Calculated properties

1. Ta3Nb3C2P4 [P-3m1]: GGA-PBEsol volume 14 Å³ per atom
2. 1T-TiSe2 [P-3m1], +1% biaxial strain in the (0001) plane: PBE+D3(BJ) volume 21 Å³ per atom [experiment: unstrained TiSe2 (P-3m1): volume 21.80 Å³/atom (diffraction)]
3. ZrTiSi4 [C2/m], -1% biaxial strain in the (010) plane: PET-MAD-S 1.6 (machine-learned potential) volume 15 Å³ per atom
4. cubic WO3: PBE+rVV10L volume 14 Å³ per atom [experiment: WO3 (P21/c): volume 13.22 Å³/atom (diffraction)]
5. rhombohedral BiFeO3, -0.75% biaxial strain in the (0001) plane: GGA-PBEsol volume 12 Å³ per atom [experiment: unstrained BiFeO3 (R3c): volume 12.47 Å³/atom (295 K, diffraction)]
6. Fe5Rh4Cu [P4/m]: GGA-PBE volume 13 Å³ per atom
7. In2GeSiO7 [Cm], +2.4% biaxial strain in the (001) plane: SevenNet-l3i5 (machine-learned potential) volume 13 Å³ per atom
8. SnPbSSe [P3m1]: DFT-LDA volume 26 Å³ per atom
9. fcc Cd, at 8 GPa: MACE-MPA-0 (machine-learned potential) volume 20 Å³ per atom [experiment: Cd (P63/mmc) at ambient pressure: volume 21.59 Å³/atom (diffraction)]
10. CdZnTe2 [R-3m]: GGA-PBE volume 26 Å³ per atom
11. Mg3CdO4 [Pm-3m], -2% biaxial strain in the (001) plane: GGA-PBEsol volume 10 Å³ per atom
12. wurtzite MgTe, +2% uniaxial strain along [1-100]: PET-OMAD-S (machine-learned potential) volume 34 Å³ per atom [experiment: unstrained MgTe (P63mc): volume 33.00 Å³/atom (diffraction)]